Calculated properties

With PBE+U, we obtain for Li2MnO10V3 in Pm, No. 6 a largest spin moment on one atom of 2.980 μB.

Calculations on O6SnSr2Ti in P4/mmm, No. 123 with HSE06 yield a theoretical smallest direct gap of 4.432 eV.

With GGA-PBEsol, we obtain for FNbP in Cmmm, No. 65 (-3.6% uniaxial strain along [010], other dimensions held) a mean distance to the nearest neighbour of 2.240 Å, a shortest distance from Nb to its first shell of neighbours of 2.157 Å and a longest distance from Nb to its first shell of neighbours of 2.161 Å.

With GGA-PBEsol, we obtain for Li2SrNb2O7 in I4/mmm (+3% biaxial strain in the (001) plane, other dimensions held) (remark: doubtful: the differences between the cells may be largely numerical noise or rounding) a hole mass (harmonic mean over directions) of 1.775 m_e.

With PET-OMat-S (machine-learned potential), we obtain for AgAsMn in P4/nmm, No. 129 an elastic constant C11 of 71.15 GPa, an elastic constant C12 of 76.16 GPa, an elastic constant C13 of 69.35 GPa, an elastic constant C33 of 91.05 GPa and an elastic constant C44 of 0.80 GPa.

With MACE-MPA-0 (machine-learned potential), we obtain for ZrNb2CrN4 in Cm a volume of 10.9 Å³/atom.

With r²SCAN, we obtain for Al8LuMn4 in I4/mmm, No. 139 (remark: doubtful: it includes the strain energy of another functional's geometry) a formation energy of -0.26 eV/atom.

With GGA-PBE, we obtain for Ca2NaO10Ta3 in P4/mmm, No. 123 a formation energy of -2.82 eV/atom.

Calculations on Al4Ga4N7Sb in Pm, No. 6 with PET-MAD-S 1.6 (machine-learned potential) yield a formation energy of -0.84 eV/atom.

With PBE0, we obtain for α-quartz SiO2 in P3221 a theoretical band gap of 8.45 eV. In experiments on it, the band gap is 9.0 eV (quartz, approximate).

Calculations on Co in Fm-3m (no spin) with GGA-PBEsol (remark: doubtful: it includes the strain energy of another functional's geometry) yield an energy relative to the ferromagnetic start of 127.0 meV per Co atom.

Calculations on Ca2ZnBi2 in Ibam with PET-MAD-S 1.6 (machine-learned potential) yield a formation energy of -0.79 eV/atom.

Calculations on S2V in P4_2/mnm, No. 136 with MACE-MPA-0 (machine-learned potential) yield a volume of 17.2 Å³/atom.

With r²SCAN, we obtain for rock-salt BaSe in Fm-3m (+2.4% biaxial strain in the (001) plane) a volume of 38.2 Å³/atom. Measurements on unstrained BaSe (Fm-3m) find a volume of 35.94 Å³/atom (diffraction).

Calculations on WMoS3Se in P3m1 with rev-vdW-DF2 yield an electron effective mass of 0.56 m_e.

Calculations on BiFGaIn in P6_3mc, No. 186 with PBE+D3(BJ) yield a theoretical band gap of 0.00 eV.

Calculations on AlIn4Sb5 in R3m, No. 160 with GGA-PBEsol yield a density of 5.420 g/cm³, a mean distance to the nearest neighbour of 2.773 Å, a lattice constant a of 4.564 Å, a lattice constant c of 55.80 Å and a mean distance from the Sb site to its 4 nearest neighbours of 2.794 Å.

Calculations on 15R-SZn with GGA-PBE yield an energy relative to the P63mc structure of 0.37 meV/atom.

Calculations on InLiS in P4/mmm with GGA-PBEsol yield a volume of 21.1 Å³/atom.

Calculations on CMg2Na2S in P4mm, No. 99 (-0.75% biaxial strain in the (001) plane) with GGA-PBEsol yield a lattice constant a of 4.052 Å, a lattice constant c of 6.499 Å, a density of 2.158 g/cm³, a mean distance to the nearest neighbour of 2.443 Å, a shortest distance from Na to its first shell of neighbours of 2.657 Å and a longest distance from Na to its first shell of neighbours of 3.213 Å.

Calculations on Ge3Se4Sn in Pm, No. 6 (-0.75% biaxial strain in the (001) plane) with HSE06@PBE yield a theoretical smallest direct gap of 1.178 eV.

Calculations on Sc4CuAgAl2 in P4/mmm (+2% biaxial strain in the (001) plane, other dimensions held) with MACE-MPA-0 (machine-learned potential) yield an energy relative to the unstrained cell of 7.365 meV/atom and a mean in-plane stress, positive in tension of 2.947 GPa.

With GGA-PBEsol, we obtain for TlAlSb2 in P-4m2 an elastic constant C44 of 26.36 GPa, a Poisson's ratio (Hill average) of 0.302, a longitudinal speed of sound in a polycrystal of 3.419 km/s, a transverse speed of sound in a polycrystal of 1.822 km/s and an elastic Debye temperature of 189.3 K.

Calculations on BaHfAl4 in F-43m with MACE-MPA-0 (machine-learned potential) yield a longitudinal speed of sound in a polycrystal of 4.678 km/s, a transverse speed of sound in a polycrystal of 2.537 km/s and an elastic Debye temperature of 306.8 K.